Q: What does GFN1-xTB (tight binding) give for ordered Ga0.5Al0.5P (P3m1)?
A: The volume per atom is 21.9 Å^3/atom.

Q: What does PBEsol give for Pt6PbSi2 (P-6)?
A: The volume per atom is 15.7 Å^3/atom.

Task: estimate the PBEsol result for InGaAl2Se6 (P-3m1).
Answer: E_form -0.53 eV/atom

Task: estimate the MACE-MPA-0 (machine-learned potential) result for ordered KTa0.5Nb0.5O3 (P4/mmm).
Answer: softest optical mode frequency at q = 0 (negative if unstable) -175.5 cm-1

Task: estimate the r2SCAN+D3(BJ) result for TaOCl3 (P4_2/mnm) (at 1.5 GPa).
Answer: cell length a 10.58 angstrom, c 3.794 angstrom, calculated density 4.743 g/cm3, mean NN distance 2.180 angstrom and average Ta-site bond length (2 nearest neighbors) 1.911 angstrom

Q: What does PBE give for MnGeO4 (Cmmm) ((001) plane strained biaxially by +2%, remaining dimensions unchanged) (remark: doubtful: the gap is so narrow that the bands may be inverted)?
A: The electron effective mass m* is 0.40 m0.

Experiment gives FeBiO3 (R3c) a volume of 12.46 Å³/atom (298 K, diffraction).
Q: What does PET-OMat-S (machine-learned potential) give for cubic FeBiO3?
A: The volume per atom is 12.2 Å^3/atom.

When GaTe0.5Se0.5 (alloy, monoclinic, C2/m) is measured, the band gap is 1.8 eV (nanostructure, photoluminescence).
Q: What does PBE+D4 give for ordered GaTe0.5Se0.5 (P3m1) (-0.8% strain applied along the [11-20] axis)?
A: The calculated minimum direct band gap is 0.194 eV.

Task: estimate the PBE result for hexagonal barium titanate (P6_3/mmc) (biaxially strained by -2% in the (0001) plane).
Answer: E_strain 10.75 meV/atom and average in-plane stress (tensile positive) -6.415 GPa

Task: estimate the LAK result for HfTaNb2N4 (R-3m) (remark: doubtful: it includes the strain energy of another functional's geometry).
Answer: E_form -1.18 eV/atom

Q: What does HSE06 give for InAl2Bi3 (I-4m2)?
A: The calculated bandgap is 0.00 eV.

Task: estimate the PBE+U result for Ba2CrSeO6 (Fm-3m).
Answer: net magnetic moment μ 0.38 Bohr magnetons per atom

Q: What does rigid-ion Morse (force field) give for polar orthorhombic zirconia (biaxially strained by -1% in the (001) plane)?
A: The softest optical mode frequency at q = 0 (negative if unstable) is 181.5 cm-1.

Q: What does PBEsol give for a sheet of ordered VS1.5Se0.5?
A: The density of electronic states g(E) within roughly 0.2 eV on either side of the Fermi level is 0.574 states/eV per atom, the spin polarization around the Fermi energy is -12.44 % and the maximum spin magnetic moment on a single atom is 0.698 μB.

Task: estimate the LDA result for a sheet of hafnium diselenide (HfSe2) (biaxial in-plane strain ε = +0.8%).
Answer: conduction band minimum below the vacuum level 5.22 eV

Q: What does PBE give for GaAlO3 (R3) (+2.25% biaxial strain in the (0001) plane)?
A: The volume per atom is 10.2 Å^3/atom.

Q: What does PBEsol give for GaBP2 (R3m)?
A: The B0 is 111 GPa.

Q: What does PET-MAD-S 1.6+D3(BJ) (machine-learned potential) give for ordered In0.875Ga0.125Te0.125Se0.875 (P3m1)?
A: The B0 is 29 GPa.

Task: estimate the PBE+U result for CuNiInF6 (P4_2nm).
Answer: net magnetic moment μ 0.23 Bohr magnetons per atom

Q: What does PBEsol give for ordered In0.5Ga0.5As0.5Sb0.5 (R3m)?
A: The volume per atom is 28.4 Å^3/atom.

Task: estimate the PBEsol result for RhNi4 (R-3m).
Answer: volume per atom 11.2 Å^3/atom

In the lab, GeO2 (P42/mnm) shows a band gap of 4.68 eV (rutile, 10 K, optical absorption).
Q: What does GW (G0W0 from PBEsol) give for rutile GeO2 (P42/mnm) (started as Pnnm)?
A: The calculated bandgap is 3.09 eV.

Task: estimate the r2SCAN result for lithium indium telluride (LiInTe2) (R-3m) (remark: doubtful).
Answer: density of electronic states g(E) within roughly 0.4 eV on either side of the Fermi level 0.145 states/eV per atom

Q: What does PBEsol give for ordered Mg0.25Zn0.75O (P3m1) (biaxially strained by +1% in the (11-20) plane)?
A: The volume per atom is 12.0 Å^3/atom.

Task: estimate the LDA result for NaBa3BiO6 (R-3c) (+1% strain applied along the [1-100] axis).
Answer: electron effective mass m* 0.50 m0

Task: estimate the WC result for rubidium cadmium fluoride (RbCdF3) (Pm-3m) ((110) plane strained biaxially by -2.25%, remaining dimensions unchanged) (remark: doubtful).
Answer: directionally averaged hole effective mass (harmonic mean) 0.910 m0

Task: estimate the HSE06 result for a sheet of manganese(II) iodide (MnI2) (cell parameters taken from MgI2).
Answer: maximum spin magnetic moment on a single atom 4.534 μB

Task: estimate the PBE result for a sheet of boron nitride (BN) (biaxial in-plane strain ε = +2.4%).
Answer: calculated bandgap 4.49 eV

Q: What does SevenNet-0 (machine-learned potential) give for CoNiGe2 (Pmc21)?
A: The E_form is -0.29 eV/atom.

Experiment gives Pb0.5Sr0.5TiO3 (alloy) an optical gap of 3.55 eV (film).
Q: What does PBEsol give for SrPbTi2O6 (I4mm)?
A: The calculated bandgap is 1.96 eV.

Q: What does PBEsol give for cubic scandium nitride (biaxially strained by +1.5% in the (001) plane)?
A: The softest optical mode frequency at q = 0 (negative if unstable) is 254.0 cm-1.

Q: What does PBEsol give for Pb4SnSe5 (I4/mmm)?
A: The calculated bandgap is 0.00 eV.